Simulation summary

(10-10) CoPt surface (P-3m1), film thickness 9.2 Å
functional: DFT-PBEsol
remark: doubtful: the cells may differ in a second way, such as a distortion that only some of them made, so their differences needn't come from the stated change
mean nearest-neighbour (NN) spacing: 2.470 Å
height difference between the highest and lowest nuclei in the film: 7.252 Å
shortest nearest-neighbor distance: 2.356 Å

tetradymite-type Sb2SeTe2 (R-3m)
functional: r²SCAN+D3(BJ)
lattice constant a: 4.197 Å
c lattice constant: 30.37 Å
experimental value: a = 4.188, c = 29.937 Å (302 K, diffraction)

TiAg3Zn12 (P4/mmm), Cd substituting for Ag (CdAg) (site 1 of 2), 1 out of 6
functional: r²SCAN+SOC
remark: doubtful: it includes the strain energy of another functional's geometry
ΔE_sub: 0.54 eV

AgAl (C2/m), neutral Al on the Ag site (AlAg) (next to 8 Ag and 4 Al), 24-atom simulation cell
functional: DFT-HSE06
density of states within about 0.4 eV of the Fermi energy: 0.233 states/eV per atom

MnGaGe (P4/nmm), Na substituting for Ge, 1 in 8
functional: DFT-r2SCAN
density of states within about 0.4 eV of the Fermi energy: 0.466 states/eV per atom
spin polarisation of the electronic states near the Fermi level: -24.81 %
total magnetic moment per cell: 25.73 Bohr magnetons
maximum site-projected spin moment: 3.493 Bohr magnetons

Hf2ZrS4Te2 (P-3m1), neutral Te-on-S antisite (next to 3 Hf), 36-atom cell
functional: r²SCAN+D3(BJ)
average displacement of first-nearest-neighbor atoms away from the defect site: 0.107 Å
max. displacement of host atoms: 0.139 Å

SrCaCu4O6 (Pmm2)
functional: PBEsol+DMFT
largest paramagnetic-state d-shell local moment at long times: 0.810 Bohr magnetons
largest instantaneous d-shell magnetic moment: 0.928 Bohr magnetons

MgPt9Al2 (P4/mmm), neutral Al vacancy (VAl), 48-atom simulation cell
functional: rev-vdW-DF2
density of states within about 0.4 eV of the Fermi energy: 0.690 states/eV per atom

α-gallium sesquioxide (R-3c), Se substituting for Ga (SeGa), 1 out of 16
functional: DFT-r2SCAN
calculated largest energy gap near the Fermi level: 1.248 eV
calculated energy of the lowest unoccupied state relative to the highest occupied state: 1.248 eV
experimental value: undoped Ga2O3 (α, corundum, R-3c): band gap = 5.1 eV

SrRh2O6 (P-31m), (11-20) surface, 7.8 Å film
functional: DFT-PBEsol
maximum site-projected spin moment: 0.184 Bohr magnetons

Nb4MoCN4 (P3m1), Hf substituting for Nb (HfNb) (site 2 of 4), 1 out of 16
functional: DFT-r2SCAN
density of states within about 0.4 eV of the Fermi energy: 0.213 states/eV per atom

Ba2N6BrCl (Pm)
functional: mBEEF
E_form: -1.04 eV per atom

Co5Si3 (P63/mcm)
functional: DFT-PBEsol
lattice constant a: 6.512 Å
c lattice constant: 4.660 Å

Cu5NiSn2 (Pmm2)
functional: DFT-r2SCAN
average distance d_avg from Ni to the 12 nearest atoms: 2.680 Å

Ag2HgSiS3Te (Cm)
functional: DFT-PBEsol
bulk modulus K: 48 GPa

(10-10) ReB2-type tungsten diboride surface, film thickness 10.1 Å
functional: WC
density of states within about 0.2 eV of the Fermi energy: 0.228 states/eV per atom